DFT results

BeCaSi2Sb4 (space group I-4) / r2SCAN / mass per unit volume: 4.15 g/cm3 / E_hull (compound itself excluded from the hull): 288 meV atom⁻¹ / cohesive energy: 3.16 eV per atom
GaAg3 (space group P-6m2) / r2SCAN / bulk modulus K: 98 GPa
W2B (space group I4/m) / anisotropic Eliashberg theory in r2SCAN / anisotropic Eliashberg Tc (r2SCAN): 5.9 K; vs experiment: W2B (I4/mcm): superconducting temperature 3.1 K
dolomite-type MgSnB2O6 / r2SCAN / O2 release energy: 5.83 eV per molecule / first-step weight loss due to O2 release: 12.3 %
V2Ti2C3 (space group R-3m) / r2SCAN / net magnetization: 0.00 μ_B/atom
IrFeO4 (space group Cmmm) / r2SCAN / cell volume per atom: 10.5 Å³/atom
Pd2CoCs2Se4 (space group Fmmm) / HSE06 / net magnetization: 0.33 μ_B/atom
Ni4Cr (space group I4/m) / r2SCAN / net magnetization: 0.00 μ_B/atom
MgGa2Te4 (space group I-4) / r2SCAN+rVV10 / cell volume per atom: 31.9 Å³/atom
MnCo2Al4 (space group R-3m), (01-12) surface / r2SCAN / surface energy: 2.03 J m-2
VNbO4 (space group P2_1/c) / r2SCAN+U / shear modulus: 102 GPa / E-modulus: 264 GPa
Mn5Sr5O13 (space group P4/m) / r2SCAN / cell volume per atom: 12.2 Å³/atom; vs experiment: volume 12.29 Å³/atom (293 K, diffraction)
Au2Pd7Ta3(001) slab (space group I4/mmm) / r2SCAN / surface energy: 1.89 J m-2
MoCs2I6(210) slab (space group Fm-3m) / r2SCAN+rVV10 / work function φ: 5.46 eV
ordered In0.75Ga0.25P (space group P-43m) / GW (G₀W₀@HSE06) / calculated bandgap: 1.83 eV; vs experiment: In0.75Ga0.25P (P63mc): band gap 1.6 eV (nanostructure, 10 K, photoluminescence assigned to band-to-band emission)
P2Br4 (diphosphorus tetrabromide) (space group P-1) / r2SCAN+D4 / net magnetization: 0.00 μ_B/atom
La5Si3 (space group P63/mcm) / r2SCAN / cell volume per atom: 30.2 Å³/atom; vs experiment: La5Si3 (I4/mcm): volume 28.05 Å³/atom (diffraction)
Co2ZrSi2 (space group I4/mmm) / r2SCAN / energy released in the reaction with solid sulfur: 1.91 eV per S atom / relative mass increase Δm/m0 for the first S uptake step: 12.1 %
Ga5Mn2 (space group P4/mbm) / PBEsol+DMFT at 600 K with a fixed double counting, paramagnetic / paramagnetic DMFT band gap: 0.0 eV / largest instantaneous local magnetic moment along one axis from DMFT: 2.79 μB / largest long-lived local moment along one axis in paramagnetic DMFT: 2.20 μB
RbSnCl3 (rubidium tin trichloride) (space group R3c) / r2SCAN+rVV10 / cell volume per atom: 31.7 Å³/atom
TiGeO3 (space group R-3) / a photovoltaic cell's simulation (drift-diffusion, with HSE06's gap and AMSET on r2SCAN+U's bands) / photovoltaic efficiency η in sunlight: 6.85 % / FF under sunlight: 81 % / short-circuit current per unit incident power under solar illumination: 82 mA/W / open-circuit voltage under solar illumination: 1.03 V
TeBr2 (tellurium dibromide) (space group P1), (012)-oriented surface / r2SCAN+rVV10 / surface energy: 0.16 J m-2
B19 TiPd (space group Pmma) / r2SCAN (remark: the magnetic order is undecided) / maximum local magnetic moment: 0.70 μB / spontaneous magnetization: 0.00 T / absolute DOS spin polarization at EF: 0.00 % / energy of the lowest non-ferromagnetic order relative to the ferromagnetic state: -2 meV per magnetic atom
Sn7Ir3 (space group Im-3m) / r2SCAN / bulk modulus K: 129 GPa
Mn2AsO6P (space group Pnma) / HSE06 / redshift of the HSE06 gap Eg upon FM alignment of the moments: 0.16 eV / HSE06 band gap in the ferromagnetic state: 3.62 eV
Ga2SiSe (space group I-42d) / r2SCAN / net magnetization: 0.00 μ_B/atom
ordered Hg0.2Cd0.8S(11-20) slab (space group R3m) / r2SCAN+rVV10 / surface energy: 0.54 J m-2
Ti3La2O8I2 (space group Pbcn) / r2SCAN+rVV10 / mass per unit volume: 5.27 g/cm3 / E_hull (compound itself excluded from the hull): 93 meV atom⁻¹ / cohesive energy: 6.44 eV per atom
CoMgDy4(110) slab (space group F-43m), without spin polarization / r2SCAN / surface energy: 1.16 J m-2
In2PtCa(130) slab (space group Cmcm) / r2SCAN / work function φ: 3.76 eV
Al3Mn2Si2 (space group Cm) / r2SCAN / mass per unit volume: 4.45 g/cm3 / E_hull (compound itself excluded from the hull): 130 meV atom⁻¹ / cohesive energy: 3.94 eV per atom / DOS(EF): 0.28 per eV per atom
MgCN2 (magnesium cyanamide) (space group R-3m) / derived from r2SCAN and from AFQMC on cohesion (with the RPA's size correction) / AFQMC cohesive energy density: 0.497 eV/Å³